{"compound": "ZnCoLu", "space_group": "Imma", "method": "DFT (r2SCAN)", "remark": "without LO-TO splitting", "highest phonon wavenumber at q = 0 (without LO–TO splitting) [cm⁻¹]": 277}
{"compound": "Ba4SeS5", "space_group": "Cm", "method": "r2SCAN+D3(BJ)-ATM", "remark": "without LO-TO splitting", "highest phonon wavenumber at q = 0 (without LO–TO splitting) [cm⁻¹]": 427}
{"compound": "ordered Hg₀.₂₅Zn₀.₇₅S", "space_group": "Cm", "system": "under 2 GPa pressure", "method": "DFT-PBEsol", "remark": "without LO-TO splitting", "highest phonon wavenumber at q = 0 (without LO–TO splitting) [cm⁻¹]": 344}
{"compound": "AlPtSr₂", "space_group": "R3m", "system": "uniaxial [112̄0] strain of -2%", "method": "MACE-MPA-0 (machine-learned potential)", "remark": "without LO-TO splitting", "highest phonon wavenumber at q = 0 (without LO–TO splitting) [cm⁻¹]": 277}
{"compound": "NiPd₂RuGe₂", "space_group": "P4̄m2", "system": "uniaxial [001] strain of +1%", "method": "hybrid DFT (HSE06)", "remark": "without LO-TO splitting", "highest phonon wavenumber at q = 0 (without LO–TO splitting) [cm⁻¹]": 281}
{"compound": "Zr₂Pt₂GeSn", "space_group": "R3m", "method": "DFT (r2SCAN)", "remark": "without LO-TO splitting", "highest phonon wavenumber at q = 0 (without LO–TO splitting) [cm⁻¹]": 233}
{"compound": "WO₃", "space_group": "P4̄2₁m", "system": "(100) biaxial strain, ε = -1.5%", "method": "DFT-PBEsol", "remark": "without LO-TO splitting", "highest phonon wavenumber at q = 0 (without LO–TO splitting) [cm⁻¹]": 1035}
{"compound": "Sn2Si3", "space_group": "Imm2", "system": "at 3 GPa", "method": "DFT (r2SCAN)", "remark": "without LO-TO splitting", "highest phonon wavenumber at q = 0 (without LO–TO splitting) [cm⁻¹]": 461}
{"compound": "La₂Ca₂O₂S₃", "space_group": "C2/m", "method": "MACE-MPA-0 (machine-learned potential)", "remark": "without LO-TO splitting", "highest phonon wavenumber at q = 0 (without LO–TO splitting) [cm⁻¹]": 493}
{"compound": "CoPdAgIn", "space_group": "Pmmm", "system": "+4.5% shear strain between [001] and [010]", "method": "HISS", "remark": "without LO-TO splitting", "highest phonon wavenumber at q = 0 (without LO–TO splitting) [cm⁻¹]": 191}
{"compound": "AgSbO2", "space_group": "C2/c", "method": "DFT-PBEsol", "remark": "without LO-TO splitting", "highest phonon wavenumber at q = 0 (without LO–TO splitting) [cm⁻¹]": 624}
{"compound": "AgCo₃C", "space_group": "Pm3̄m", "method": "HSEsol", "remark": "doubtful; without LO-TO splitting", "highest phonon wavenumber at q = 0 (without LO–TO splitting) [cm⁻¹]": 693}
{"compound": "YLiSe2", "space_group": "P-3m1", "method": "PET-OMat-S+D3(BJ) (machine-learned potential)", "remark": "without LO-TO splitting", "highest phonon wavenumber at q = 0 (without LO–TO splitting) [cm⁻¹]": 354}
{"compound": "Sr₃Ca₃As₄P₂", "space_group": "P6̄2m", "method": "DFT (r2SCAN)", "remark": "without LO-TO splitting", "highest phonon wavenumber at q = 0 (without LO–TO splitting) [cm⁻¹]": 441}
{"compound": "GaB₃N₃As", "space_group": "P3m1", "method": "DFT-PBEsol", "remark": "without LO-TO splitting", "highest phonon wavenumber at q = 0 (without LO–TO splitting) [cm⁻¹]": 1080}
{"compound": "orthorhombic TaLaO₄", "system": "(100) biaxial strain, ε = -1.5%", "measured": "unstrained TaLaO4 (P21/c): highest zone-centre phonon = 832 cm⁻¹ (polycrystal, 97.5% dense, infrared reflectivity fit)", "method": "DFT-PBEsol", "remark": "without LO-TO splitting", "highest phonon wavenumber at q = 0 (without LO–TO splitting) [cm⁻¹]": 828}
{"compound": "ordered Ge₀.₉Si₀.₁", "space_group": "R3m", "method": "PET-OMat-S (machine-learned potential)", "remark": "without LO-TO splitting", "highest phonon wavenumber at q = 0 (without LO–TO splitting) [cm⁻¹]": 375}
{"compound": "baddeleyite TiO₂", "system": "applied [100]–[010] shear of +4.5%", "measured": "unstrained TiO2 (rutile, P42/mnm): highest zone-centre phonon = 826 cm⁻¹ (single crystal, B2g mode)", "method": "DFT-PBEsol", "remark": "without LO-TO splitting", "highest phonon wavenumber at q = 0 (without LO–TO splitting) [cm⁻¹]": 789}
{"compound": "BiGaMg₂O₆", "space_group": "R3", "method": "hybrid DFT (HSE06)", "remark": "without LO-TO splitting", "highest phonon wavenumber at q = 0 (without LO–TO splitting) [cm⁻¹]": 666}
{"compound": "SbN₂F₅", "space_group": "Immm", "method": "PBEsol+D3", "remark": "doubtful: it relaxed to a cell whose proportions differ from the given one's by over 8%; without LO-TO splitting", "highest phonon wavenumber at q = 0 (without LO–TO splitting) [cm⁻¹]": 2312}
{"compound": "ZnSrAsI", "space_group": "R3̄m", "method": "PET-OMat-S+D3(BJ) (machine-learned potential)", "remark": "without LO-TO splitting", "highest phonon wavenumber at q = 0 (without LO–TO splitting) [cm⁻¹]": 204}
{"compound": "ordered BaS₀.₂Se₀.₈", "space_group": "Immm", "method": "DFT (r2SCAN)", "remark": "without LO-TO splitting", "highest phonon wavenumber at q = 0 (without LO–TO splitting) [cm⁻¹]": 194}
{"compound": "Zn₂MgPbSe₂Te₂", "space_group": "Cm", "system": "with the lattice vectors of PbZn₂CdSe₂Te₂", "method": "PET-OMat-S (machine-learned potential)", "remark": "doubtful: this method may have relaxed the cell to another structure than the given one; without LO-TO splitting", "highest phonon wavenumber at q = 0 (without LO–TO splitting) [cm⁻¹]": 293}
{"compound": "Pt₂Nb₃Mo₃", "space_group": "R32", "method": "DFT-PBEsol", "remark": "without LO-TO splitting", "highest phonon wavenumber at q = 0 (without LO–TO splitting) [cm⁻¹]": 280}